Within r²SCAN, LiCaZnF6 [P312] (on the lattice of LiSrZnF6) is found to have a lowest zone-center optical phonon frequency (negative if imaginary) of 121.2 1/cm. AuCu2In2PdZr2 [P-4m2] was studied in MACE-MPA-0 (machine-learned potential), where its average volume per atom equals 18.0 Å³ per atom. Within ωB97X, O3Sn2 [R-3] (biaxially strained by +2.4% in the (0001) plane, cell otherwise fixed) is found to have a calculated electronic band gap of 7.48 eV. AsLuS2 [Cm] was studied in GGA-PBEsol (remark: without LO-TO splitting), where its highest optical phonon frequency at Γ equals 360 1/cm. Within HLE17, B2N2NiY2Zn [P-4m2] is found to have a density of states within about 0.2 eV of the Fermi energy of 0.336 states/eV per atom. OSe2VY [C2/m] (P = 5 GPa) was studied in r²SCAN, where its average volume per atom equals 17.1 Å³ per atom. S2Sr [Immm] was studied in GGA-PBEsol, where its shear modulus (VRH average) equals 12.77 GPa, its E_VRH equals 34.93 GPa, its Voigt-Reuss-Hill Poisson ratio ν_VRH equals 0.368, its v_L (polycrystal) equals 4.322 km s⁻¹ and its polycrystalline transverse sound velocity equals 1.974 km s⁻¹. F8Y2Zn [C2/m] was studied in HSE, where its calculated E_g (direct) equals 8.869 eV. Br2Cl6I3Sb [P-1] (P = 6 GPa) was studied in HSE06+D3(BJ), where its calculated E_g (direct) equals 1.948 eV. Within HSE, CaP2Ru2Sr [Imma] is found to have an average volume per atom of 22.9 Å³ per atom. Within HISS, moganite (SiO2) [C2/c] (+1% biaxial strain in the (010) plane) is found to have a calculated E_g (direct) of 8.998 eV. In the lab, unstrained SiO2 (P42/mnm) shows an optical gap of 8.75 eV (single crystal, 290 K, optical absorption threshold). Within Stillinger-Weber (force field), Zn5S3Te2 [I-4m2] is found to have an average volume per atom of 23.3 Å³ per atom. Within PET-OMAD-S (machine-learned potential), B-type O3Sc2 [C2/m] (uniaxial strain ∥ [001]: -1.5%) is found to have an average volume per atom of 10.8 Å³ per atom. Measurements on unstrained O3Sc2 (Ia-3) find a volume of 11.80 Å³/atom (diffraction). Within GGA-PBEsol, InScSe2 [Amm2] is found to have a shear modulus (VRH average) of 31.88 GPa, an E_VRH of 79.12 GPa, a Voigt-Reuss-Hill Poisson ratio ν_VRH of 0.241, a v_L (polycrystal) of 3.939 km s⁻¹, a polycrystalline transverse sound velocity of 2.302 km s⁻¹ and an elastic-constant Debye temperature T_D of 271.6 K. K2AsBr5 [C2] was studied in r²SCAN, where its average volume per atom equals 41.2 Å³ per atom. Ti3Mo2Zr3C8 [P3m1] was studied in r²SCAN, where its ρ equals 5.146 g cm⁻³, its average nearest-neighbor distance equals 2.038 Å, its unit cell dimension a equals 3.473 Å, its lattice parameter c equals 21.79 Å and its ⟨d_NN⟩ (Zr site, 4-fold coordination) equals 2.168 Å. BCFe2 [Amm2] was studied in GGA-PBEsol (remark: without LO-TO splitting), where its highest optical phonon frequency at Γ equals 767 1/cm. Within PET-MAD-S 1.6 (machine-learned potential), Ba3Ga2O6 [I4/mmm] is found to have a lowest zone-center optical phonon frequency (negative if imaginary) of 68.27 1/cm. Within HSEsol, hexagonal TeZn [P63mc] is found to have a calculated electronic band gap of 2.12 eV. Experiment gives TeZn (P63mc) a band gap of 2.3 eV (nanostructure, micro-photoluminescence of single nanowires at room temperature). Within vdW-DF, La2SSe3Tl2 [P3m1] (remark: doubtful: it includes the strain energy of another functional's geometry) is found to have a ΔE_f of -1.62 eV per atom. Within HSE, PdTe2 [P-3m1] (-0.75% uniaxial strain along [0001]) (remark: without LO-TO splitting) is found to have a highest optical phonon frequency at Γ of 187 1/cm. Within r²SCAN, Ag5Pt [P-62m] is found to have a ΔE_f of -0.01 eV per atom. HfPdTe4 [P-3m1] was studied in r²SCAN, where its ρ equals 7.388 g cm⁻³, its average nearest-neighbor distance equals 2.793 Å, its unit cell dimension a equals 4.013 Å, its lattice parameter c equals 12.82 Å and its ⟨d_NN⟩ (Hf site, 6-fold coordination) equals 2.894 Å. Within SG4, LaNi4Al [Cmmm] is found to have a calculated electronic band gap of 0.00 eV. S2SeTeZn4 [P3m1] was studied in Stillinger-Weber (force field), where its average volume per atom equals 22.9 Å³ per atom. Within evGW@r2SCAN, NaSrLaBr6 [P3] is found to have a calculated electronic band gap of 7.08 eV. Ge2Se5Sn4Te [P3m1] (under biaxial strain of -1% in the (11-20) plane) was studied in TPSS, where its average volume per atom equals 26.4 Å³ per atom. Within LDA, Ba4GeMn4Sn3 [I4mm] (remark: not the ground state) is found to have a calculated electronic band gap of 0.00 eV. Br5ClSTl2 [I4mm] was studied in r²SCAN, where its ω_max(Γ) of the simulation cell equals 303.1 1/cm. GaPd5Zr [P4/mmm] was studied in GGA-PBEsol, where its lowest zone-center optical phonon frequency (negative if imaginary) equals 107.8 1/cm, its phonon contribution to the basal-plane electrical resistivity at 300 K equals 5.782 uOhm cm, its phonon contribution to the c-axis resistivity at 300 K equals 8.224 uOhm cm, its EPC constant λ equals 0.085 and its electron mean free path λ (300 K) equals 40.41 nm. Within GGA-PBEsol, S2Sn [Pnnm] (in the unit cell of PbS2) (remark: without LO-TO splitting) is found to have a highest optical phonon frequency at Γ of 454 1/cm. Experimentally, unstrained S2Sn (P-3m1) has a highest zone-centre phonon of 339 cm⁻¹ (single crystal, room-temperature far-infrared reflectivity). Within HSE06+BSE, HfZr2TiO8 [Pm] is found to have a ground-state direct-exciton binding energy of 1.350 eV, a photon energy of the first optically allowed exciton resonance of 3.923 eV and a n at 589 nm including e–h interaction of 1.915.